First-principles data

Experiment gives PbWO4 (I41/a) an optical gap of 4.3 eV (exciton peak from polarized reflectivity). DFT-HSE06 gives PbWO4 [I41/amd] a theoretical band gap Eg of 4.8 eV.
In experiments on Cu2ZnSnSe4 (I-4), the band gap is 1.0 eV (tetragonal). DFT-HSE06 gives kesterite-type Cu2ZnSnSe4 a theoretical band gap Eg of 0.8 eV.
When CdSc2S4 (Fd-3m) is measured, the optical gap is 2.3 eV (spinel, optical absorption). DFT-HSE06 gives CdSc2S4 thiospinel a theoretical band gap Eg of 2.0 eV.
DFT-HSE06 predicts that NaSbF6 [#148] has a theoretical band gap Eg of 7.8 eV.
DD-r²SCANH with spin-orbit coupling gives Li2HfN2 [P-3m1] a theoretical band gap Eg of 3.2 eV.
DFT-HSE06 gives AuScGe2Se4 [#139] a theoretical band gap Eg of 0.0 eV.
DFT-HSE06 predicts that BePdS2 [#115] has a theoretical band gap Eg of 1.9 eV.
Experimentally, Tm2S3 (cubic) has a band gap of 2.43 eV. DFT-HSE06 predicts that Tm2S3 [Pnma] (remark: 4f levels left out) has a theoretical band gap Eg of 1.4 eV.
GW (G0W0 from r²SCAN) predicts that LiIn2P2 [R-3m] (start: r²SCAN) has a theoretical band gap Eg of 1.3 eV.
Measurements on BiOI (PbFCl type, P4/nmm) find a band gap of 1.8 eV (approximate). DFT-HSE06 predicts that BiOI [I4/mmm] has a theoretical band gap Eg of 2.3 eV.
In the lab, ZnIn2S4 (P63mc) shows a band gap of 2.46 eV (powder, diffuse reflectance). GW (G0W0 from r²SCAN) predicts that hexagonal ZnIn2S4 [#156] (start: r²SCAN) has a theoretical band gap Eg of 1.4 eV.
r²SCAN+rVV10 predicts that Cs3VS4 [#217] has a theoretical band gap Eg of 2.1 eV.
DFT-r2SCAN predicts that Sc2PtAu [#123] has a theoretical band gap Eg of 0.0 eV.
DFT-PBEsol gives Ca3La(BO3)3 [#38] a theoretical band gap Eg of 4.5 eV.
DFT-r2SCAN predicts that Pd6Be [#23] has a theoretical band gap Eg of 0.0 eV.
DFT-HSE06 gives CsRbC2 [#62] a theoretical band gap Eg of 4.5 eV.
DFT-HSE06 predicts that K2TlSbO3 [#146] has a theoretical band gap Eg of 2.5 eV.
r²SCAN+rVV10 predicts that LiCaAs [P63/mmc] has a theoretical band gap Eg of 1.3 eV.
DFT-r2SCAN gives ErNb4C5 [#12] (remark: 4f levels left out) a theoretical band gap Eg of 0.0 eV.
DFT-HSE06 predicts that ScAl2N3 [R3m] has a theoretical band gap Eg of 4.3 eV.
r²SCAN+rVV10 gives CeCd2O2F4 [#164] a theoretical band gap Eg of 2.1 eV.
In the lab, GaAl3O6 (alloy, R-3c) shows a band gap of 7.88 eV (film, XPS energy-loss onset). DFT-r2SCAN gives GaAl3O6 [R3] a theoretical band gap Eg of 5.8 eV.
DFT-HSE06 gives Tl4SeCl2 [#122] a theoretical band gap Eg of 1.6 eV.
DFT-r2SCAN predicts that SrAuP [#194] has a theoretical band gap Eg of 0.0 eV.
G0W0 with spin-orbit coupling gives Li2HgSeI2 [#36] a theoretical band gap Eg of 4.5 eV.
DFT-r2SCAN gives BaSb2Te2S2 [#11] a theoretical band gap Eg of 0.2 eV.
DFT-HSE06 gives Li8GeO6 [#157] a theoretical band gap Eg of 5.4 eV.
r²SCAN+rVV10 predicts that Y2Zn6Ge3 [#189] has a theoretical band gap Eg of 0.0 eV.
DFT-HSE06 gives Ra2SrI6 [Immm] a theoretical band gap Eg of 4.4 eV.
DFT-HSE06 gives Be2TiO4 [#18] a theoretical band gap Eg of 4.5 eV.
DFT-HSE06 predicts that CsSnBr3 [#63] has a theoretical band gap Eg of 2.6 eV.
DD-r²SCANH with spin-orbit coupling gives SrBeSbH [P3m1] a theoretical band gap Eg of 2.0 eV.